Calculated properties

According to EAM (force field), TiPtCoCu (P21/m) has an atomic volume of 13.5 Å³ per atom.
According to DFT (r2SCAN), CrRu2 (Pnma) has an atomic volume of 13.0 Å³ per atom.
At the MACE-MPA-0 (machine-learned potential) level, Ag3AsO4 (P-43n) shows an atomic volume of 15.3 Å³ per atom. When Ag3AsO4 (P-43n) is measured, the volume is 14.31 Å³/atom (diffraction).
At the PET-MAD-S 1.6 (machine-learned potential) level, TaC (P-62m) shows an atomic volume of 12.2 Å³ per atom. In experiments on TaC (Fm-3m), the volume is 11.04 Å³/atom (diffraction).
According to SevenNet-0 (machine-learned potential), Ag2GeS2Te (Imm2) has an atomic volume of 26.0 Å³ per atom.
At the DFT-PBEsol level, ordered Bi2S1.5Se1.5 (Pmc21) shows an atomic volume of 25.7 Å³ per atom.
At the MACE-MPA-0 (machine-learned potential) level, CaRh2GaSi (P4/nmm) shows an atomic volume of 17.5 Å³ per atom.
At the HSE06+D3 level, ordered Al0.5In1.5Se5 (P1) shows an atomic volume of 28.1 Å³ per atom.
At the DFT (r2SCAN) level, ZrPd2Sb (P63/mmc) shows an atomic volume of 18.7 Å³ per atom.
According to DFT-PBEsol, TiAl5 (C2/m) has an atomic volume of 16.1 Å³ per atom.
According to DFT (r2SCAN), MgLaNS (Pmc21) has an atomic volume of 19.8 Å³ per atom.
At the SevenNet-0 (machine-learned potential) level, PbGe3Si4C4Sn4 (C2) shows an atomic volume of 18.9 Å³ per atom.